Simulation summary

| formula | symmetry | system | method | remark | result | expt. |
|---|---|---|---|---|---|---|
| Sc2GeBr2 | R-3m | - | HSE | - | computed Eg 0.32 eV | - |
| layer of Pt3Sn on the (0001) face of ruthenium (strain +2%, temperature 200 °C) | - | - | RPBE energies in a Boltzmann average over cells with 0 to 3 CO | - | CO coverage θ 0.00 ML | - |
| rock-salt ZnS | Fm-3m | (311) surface, another cut | GGA-PBE | perhaps lowered by a distortion | surface energy 0.41 J/m2 | - |
| −2%-strained InAs | - | - | golden rule with model ε(q) on k·p from HSE with spin-orbit coupling, exact exchange interpolated by composition | - | log₁₀ C_hhe (direct) -27.82 cm⁶/s | - |
| LiAs | P21/c | - | r²SCAN | - | crystal density 3.76 g/cc; energy above the lowest-energy combination of other phases -7 meV per atom; E_coh 2.80 eV/atom | density = 3.77 g/cm³ (monoclinic, X-ray) |
| (100) ErNiPb surface | F-43m | - | PET-MAD, on a structure that it relaxed and DFT didn't | - | C adsorption energy from a machine-learned potential (structure relaxed with the same potential) 2.97 eV; MLIP adsorption energy of CH3 (MLIP-relaxed structure) -0.06 eV; adsorption energy difference E_ads(C) − E_ads(CH3) from MLIP relaxations 3.03 eV | - |
| Si with 27% Ge, doped with 10^20.2 cm⁻³ Al, grown at 600 °C with 10^−1 bar of hydrogen, annealed at 300 °C | - | - | HSE (25% exact exchange in Si, 33% in Ge) defect energies in mass action | in holes, at the solubility limit | log₁₀(doping limit/cm⁻³) 18.77 | - |
| CsAcRh4As4 | P4/mmm | - | r2SCAN+rVV10 | - | heat of formation -0.82 eV/atom | - |
| TiS2 | P63mc | - | r2SCAN+D4 | - | interlayer sliding barrier 0.93 meV Å⁻²; sliding barrier ΔE_slide (larger value if there are two inequivalent gaps) 0.93 meV Å⁻² | - |
| MoSi2-type Ti2Pd | I4/mmm | - | r2SCAN+rVV10 | - | magnetic moment per atom 0.00 Bohr magnetons per atom | - |
| HfO2: monoclinic HfO2 with 1 O and 3 H added, in charge state −1, structure 9beda6 | - | - | r²SCAN | - | energy relative to the starting structure -2.50 eV | - |
| PbTa2O6 | Amm2 | - | r2SCAN+rVV10 | - | crystal density 8.90 g/cc; energy above the lowest-energy combination of other phases 39 meV per atom; E_coh 6.87 eV/atom | - |
| (111) CrB-type VB surface | Cmcm | - | GGA-PBE | - | workfunction 4.59 eV | - |
| Ga2Ti4N3 | R-3m | - | r²SCAN | - | heat of formation -1.42 eV/atom | - |
| Cs2PdF6 | Fm-3m | - | r²SCAN | - | V/N 20.4 Å^3/atom | volume = 20.25 Å³/atom (diffraction) |
| RbSc(HPO3)2 | P-3m1 | - | r²SCAN | - | V/N 15.6 Å^3/atom | - |
| olivine-type LiInSiO4 | - | - | r²SCAN | - | magnetic moment per atom 0.00 Bohr magnetons per atom | - |
| Rb2Te2S | Cc | - | r2SCAN+rVV10 | - | heat of formation -0.91 eV/atom | - |
| CsKI2 | Fm-3m | - | DD-RSH-CAM with spin-orbit coupling | - | offset of the lowest direct gap above the band gap calculated with DD-RSH-CAM 0.00 eV | - |
| Dy2CBr2 | R-3m | - | optB86b-vdW | - | energy per unit area required to peel a layer from the bulk 18.5 meV Å⁻² | - |
| Pr4PtP3 | Pm-3m | (100) surface | RPBE | - | H adsorption energy (RPBE) -0.29 eV; DFT-RPBE CH3 adsorption energy 0.67 eV; RPBE-calculated ΔE_ads(H) − ΔE_ads(CH3) -0.96 eV | - |
| CrTiO5 | P-1 | - | r2SCAN+rVV10 | - | V/N 11.6 Å^3/atom | - |
| Ba2YAlPo5 | Cmc21 | - | HSE | - | computed direct gap Eg^dir 1.14 eV | - |
| SrMgP2O7 | P21 | - | r2SCAN+rVV10 | - | magnetic moment per atom 0.00 Bohr magnetons per atom | - |
| AgCu3Cl4 | P-43m | - | r2SCAN+rVV10 | - | heat of formation -0.57 eV/atom | - |
| GaO(OH) | Cmc21 | - | HSE | - | computed Eg 5.11 eV | GaO(OH) (α, orthorhombic, Pnma): optical gap = 5.27 eV (direct allowed, sol-gel film on quartz annealed at 300 C, UV-VIS absorption) |
| K2Cu5Te5 | Cmcm | - | r2SCAN+rVV10 | - | crystal density 5.70 g/cc; energy above the lowest-energy combination of other phases -2 meV per atom; E_coh 3.34 eV/atom; D(EF) 0.19 per eV per atom | - |
| half-Heusler YAuSn | F-43m | - | r2SCAN+rVV10 | - | computed Eg 0.12 eV | - |
| crystal of ZnO with lithium doping of 10^18 per cm³, thermally annealed at 600 °C following 700 °C growth at anion share 0.8 under hydrogen at 10^0 bar | - | - | HSE (33% exact exchange) with charged-cell correction | hydrogen from H2 or its compound with the anion, whichever gives it the lower chemical potential | acceptor ionization energy 0.499 eV | - |
| Sc4Pd3 | I4/mmm | - | r²SCAN | - | V/N 18.9 Å^3/atom | - |
| CdSnCl6 | P312 | - | r2SCAN+rVV10 | - | magnetic moment per atom 0.00 Bohr magnetons per atom | - |
| ZnTiSb2O6 | R3 | - | r2SCAN+rVV10 | - | crystal density 5.00 g/cc; energy above the lowest-energy combination of other phases 57 meV per atom; E_coh 4.92 eV/atom | - |